DFT results

## zirconium in Cmcm
MACE-MPA-0 (machine-learned potential) results
V/N: 23 Å³/atom
experimental value: Zr (Im-3m): volume 23.72 Å³/atom (diffraction)

## face-centered cubic elemental ruthenium, substitutional Co, substituted fraction x = 1/27
DFT (PBE) results
density of states N(E) averaged over approximately E_F ± 0.4 eV: 1.106 states/eV per atom

## C49 hafnium digermanide(0 0 1) surface, 3.8 Å thick film
DFT (r2SCAN) results
surface energy: 1.3 J/m2

## Hf3S4Se2 in C2/m, 2D sheet, 2-layer
PBE+D3(BJ) results
ionisation energy: 5.8 eV